Q: What does revPBE give for Ir incorporated on the Ru sublattice in tetragonal NiRuSi4 (No. 123) (1-in-4 replacement)?
A: The electronic DOS in a window of about ±0.4 eV centered on the Fermi energy is 0.313 states/eV per atom.

Q: What does PET-OMAD-S (machine-learned potential) give for the (11-20) surface of CdZnSe2 (P3m1) (4.2 Å film)?
A: The surface energy per unit area is 0.3 J/m².

Q: What does DFT-PBEsol give for tetragonal InSiGeNbO8 (No. 119)?
A: The enthalpy of formation is -2.2 eV/atom.

Task: estimate the DFT-PBEsol result for a substitutional Cd dopant in fcc Ag (1-in-27 replacement) (remark: doubtful).
Answer: energy of substitution -0.4 eV

Q: What does DFT-PBE give for a slab model of the (010) surface of TiSi (ca. 13 Å thick, outermost titanium exchanged for tantalum)?
A: The E_vac − EF is 3.9 eV.

Task: estimate the MACE-MPA-0 (machine-learned potential) result for monoclinic ZrHfY4Si2O14 (No. 8).
Answer: GH 36.84 GPa, Hill Young's modulus EH 98.77 GPa, Γ-point frequency of the computational cell's topmost phonon branch 903.6 1/cm and enthalpy of mixing ΔH_mix from the Cm end members Y2HfSiO7 and Y2ZrSiO7 0.083 meV per atom

Q: What does DFT-HSE06 give for a two-dimensional (2D) nanosheet of GeS?
A: The EA is 2.9 eV.

Task: estimate the DFT (LDA) result for a neutral Sb-on-Te antisite defect in rhombohedral Sb2Se2Te (No. 160) (biaxial ε∥ = +2% on (0001), 35 atoms/cell).
Answer: computed HOMO-LUMO energy gap ΔEHL 0.000 eV

Q: What does r2SCAN+rVV10 give for Ag2S (Cmcm) (under -1% of biaxial strain in the (001) plane)?
A: The computed widest band gap in the vicinity of the Fermi level is 1.483 eV and the computed HOMO-LUMO energy gap ΔEHL is 1.483 eV.
In the lab, unstrained Ag2S (α) shows a band gap of 0.9 eV (bulk, approximate).

Q: What does DFT-PBEsol give for the (11-20) surface of Zn2SSe (P3m1) (5.8 Å film)?
A: The mean nearest-neighbor separation is 2.301 angstrom, the film thickness t from the outermost nuclear positions is 4.304 angstrom and the shortest nearest-neighbor distance is 2.240 angstrom.

Task: estimate the DFT-PBEsol result for rhombohedral Ga4Al3ScO12 (No. 146).
Answer: volume per atom 10 Å³/atom

Q: What does DFT-PBEsol give for the (001) surface of Pt (Fm-3m) (15.9 Å film)?
A: The computed band gap Eg is 0.0 eV.
When bulk Pt (Fm-3m) is measured, the band gap is 0 eV (a metal, no gap).

Task: estimate the DFT-HSE06 result for trigonal GaInSeTe (No. 156).
Answer: computed widest band gap in the vicinity of the Fermi level 0.824 eV and computed HOMO-LUMO energy gap ΔEHL 0.824 eV

Q: What does HSE06@PBE give for a (110) film of GaP (about 12 Å thick, with Sb for the outermost P)?
A: The computed lowest direct bandgap is 1.174 eV.

Task: estimate the PET-MAD-S 1.6 (machine-learned potential) result for the (001) face of CrB-type ScSi (12.7 Å thick).
Answer: surface energy per unit area 1.5 J/m²

Task: estimate the DFT-HSE06 result for the (110) face of zinc-blende ZnS (No. 216) (11.4 Å thick).
Answer: VBM depth below vacuum 6.8 eV
Experiment gives it an ionisation energy of 7.5 eV ((110) face, photoemission).

Task: estimate the DFT-HSE06 result for a two-dimensional (2D) nanosheet of BiSbSe3.
Answer: VBM depth below vacuum 6.0 eV

Task: estimate the rVV10 result for Cl substituting for Te in Hf2S2SeTe (P3m1) (1 in 4).
Answer: energy of substitution -1.4 eV

Q: What does DFT-PBEsol give for tetragonal SnGeTe2 (No. 123)?
A: The computed band gap Eg is 0.0 eV.

Task: estimate the rVV10 result for a neutral Mo-on-Te antisite defect in trigonal Mo2S2SeTe (No. 156) (24-atom supercell, referenced to the pure elements).
Answer: E_form 3.5 eV

Task: estimate the DFT-PBEsol result for Sn incorporated on the In sublattice (next to 1 As and 3 P) in triclinic Ga4In2P5As (No. 1) (1-in-4 replacement).
Answer: energy of substitution 0.9 eV

Q: What does DFT-r2SCAN give for rhombohedral VNb2TaC3 (No. 160)?
A: The electronic DOS in a window of about ±0.4 eV centered on the Fermi energy is 0.396 states/eV per atom.

Q: What does PBE+D3(BJ) give for a two-dimensional (2D) nanosheet of monoclinic Mo2WS3Se3 (No. 8) (layer count 1)?
A: The CBM effective mass is 0.53 m_0.

Q: What does DFT-PBEsol give for Hf3ZrCN (Amm2)?
A: The enthalpy of formation is -1.0 eV/atom.